Computed values

1. wurtzite cadmium telluride: DFT-PBE cell volume per atom 36.5 Å3/atom; vs observed: CdTe (F-43m): volume = 34.01 Å³/atom (diffraction)
2. GeSi3 [#115], (001) in-plane biaxial strain of -3%: DFT-PBEsol cell volume per atom 20.0 Å3/atom
3. MgLa2WO6 [#148], (11-20) in-plane biaxial strain of +1.2%: DFT-PBE cell volume per atom 12.9 Å3/atom
4. BaCu2O2 [I41/amd], -1.5% biaxial strain in the (100) plane: DFT-r2SCAN cell volume per atom 16.2 Å3/atom; vs observed: unstrained BaCu2O2 (I41/amd): volume = 16.48 Å³/atom (diffraction)